- AlInO2 (I4mm), +2% uniaxial strain along [110], other dimensions held: HSE06 calculated E_gap 3.20 eV
- Sr2LaAgF8 (I4/mmm): DD-RSH-CAM calculated E_gap 9.20 eV
- cubic NaRa₂O₆Br (Fm-3m), -1.5% (001) biaxial strain: N12-SX calculated E_gap 2.89 eV
- triclinic Cd₂Zn₄SeS₅ (P1), uniaxial strain ∥ [001]: +3%: DD-RSH-CAM calculated E_gap 3.13 eV
- cubic Pd₇Hg (Fm-3m): HISS+SOC calculated E_gap 0.00 eV
- monoclinic Rb₂LaBiTe₂S₂ (P2/m): LDA calculated E_gap 1.82 eV
- hexagonal Mg₂CaBN₃ (P6₃/mmc): HSE12 calculated E_gap 1.19 eV
- monoclinic antimony pentasulfide (C2/c): r2SCAN0 calculated E_gap 1.71 eV
- trigonal Cd₂SnS₂Te (P3m1), lattice parameters set to Pb₂SnS₂Te values: HSEsol calculated E_gap 0.39 eV
- monoclinic Mo₃S₂SeTe₃ (Cm), at 6 GPa: optB88-vdW calculated E_gap 0.49 eV
- Zr5TaIr2 (P-4m2): PBEsol calculated E_gap 0.00 eV
- Ca3WO6 (P21/c), +1.2% biaxial strain in the (100) plane: HSE06 calculated E_gap 4.75 eV; vs experiment: unstrained Ca3WO6 (P21/c): band gap = 3.6 eV (powder, diffuse reflectance)
- rhombohedral LiLu₂NbO₆ (R3): HSE06 calculated E_gap 5.50 eV
- monoclinic InAl₃AsPSb₂ (Cm): SCAN+rVV10 calculated E_gap 0.84 eV
- Li2BaCaP2 (P-3m1): r2SCAN+SOC calculated E_gap 1.06 eV
- rhombohedral SrNi₂Cd (R-3m): r2SCAN+rVV10 calculated E_gap 0.00 eV